Formula, Space group, System, Functional, Remark, Result, measured
Hf2TiSnS8, P2/m, "sheet, 1 layer", HSE06, -, ionization energy 6.87 eV, -
CuSn4, Ccce, "(110) surface, 5.6 Å film", GGA-PBEsol, -, mean distance to the nearest neighbour 2.662 Å; distance between the film's outermost nuclei 4.481 Å; shortest distance between two atoms 2.642 Å, -
ScAlN2, C2/m, "Cd_{Al} defect, 11.1% cadmium-substituted, +1% equibiaxial strain in (11-20) ∥ cubic {110}", optB86b-vdW, -, computed widest gap near the Fermi level 0.993 eV; computed gap between filled and empty levels 0.000 eV, -
Fe2TeO6, P42/mnm, -, GGA-PBE, not the ground state, volume 10.9 Å³/atom, volume = 10.71 Å³/atom (diffraction)
(100) CoPtGe2 surface, Pmn21, t_film = 3.6 Å, GGA-PBE, -, mean distance to the nearest neighbour 2.431 Å; distance between the film's outermost nuclei 2.604 Å; shortest distance between two atoms 2.431 Å, -
GeSiO4, Cmmm, -, GGA-PBEsol, -, volume 8.6 Å³/atom, -
In2GaAlN4, I-4, "neutral In_{Ga} defect, 32-site supercell, all Δμ = 0 relative to the elemental phases", GGA-PBE, doubtful: it includes the strain energy of another functional's geometry, defect formation energy 1.76 eV, -
(10-10) GaSn surface, P63/mmc, t_film = 3.8 Å, GGA-PBE, -, density of states within about 0.2 eV of the Fermi level 0.633 states/eV per atom, -
(0001) alpha-quartz silica surface, -, t_film = 7.3 Å, PBE+D3, -, ionization energy 8.48 eV, SiO2 (amorphous): ionisation energy = 9.4 eV
ScCl3, R-3, "sheet, 4 layers", PBE+D3(BJ), -, mean distance to the nearest neighbour 2.492 Å; height between the outermost atoms 20.53 Å; mean spacing of the layers 5.894 Å, -
W3MoS8, P-6m2, "Sb substituting for S (site 2 of 4), 1 in 24", MACE-MPA-0+D3(BJ) (machine-learned potential), -, substitution energy 2.56 eV, -
HfNbS4, P2/m, "freestanding sheet, 1-layer slab", GGA-PBEsol, -, work function 5.44 eV, -